Calculated properties

PdCa₆O₈ (space group Fm-3m)
functional: r2SCAN
electron effective mass: 1.00 electron masses

columbite-type cadmium metavanadate
functional: HSE06
calculated least direct gap: 3.73 eV
calculated band gap with spin-orbit coupling: 3.70 eV

PuLi₄O₄ (space group C2/m)
functional: r²SCAN+U
volume: 11.8 Å³ per atom

copper(II) fluoride (CuF₂) (space group Cmmm)
functional: r²SCAN+U
volume: 11.8 Å³ per atom
observed: CuF2 (P21/c): volume = 11.57 Å³/atom (diffraction)

Ce4MgTi3O12 (space group P-1)
functional: r²SCAN+U
electron density of states mass: 3.5 m_e
effective density of conduction states at 300 K: 1.6e+20 per cm³
distance to the next conduction band of its spin: 0.05 eV
distance to the conduction bottom of the other spin: 0.16 eV
hole mass: 7.4 m_e
hole density of states mass: 5.7 m_e

Ca2Co2CP2 (space group C2/m)
functional: r2SCAN
formation energy: -0.68 eV per atom

InIr₅Sc₆ (space group Immm)
functional: r2SCAN
reflectance (450 nm): 30 %
reflectance (550 nm): 43 %
reflectance (633 nm): 57 %
reflectance (650 nm): 60 %

SnLa₄Si (space group P2₁/m)
functional: r2SCAN
net spin moment (with spin-orbit coupling): 1.26 μB per formula unit

Sc₈AsSe₃S₄ (space group R-3m)
functional: r2SCAN
electrons per atom (filled shells, Se 4p): 4.8
band centre from the Fermi level (filled shells, Se 4p): -4.85 eV
electrons per atom (filled shells, S 3p): 4.7
band centre from the Fermi level (filled shells, S 3p): -5.75 eV

PdNa₆P₂ (space group R-3m)
functional: r2SCAN
volume: 21.4 Å³ per atom

IrBa₄O₆ (space group R-3c)
functional: HSE06
calculated band gap: 1.56 eV

Au₂K₄SbP (space group Amm2)
functional: r²SCAN + SOC
r2SCAN gap with the coupling: 1.11 eV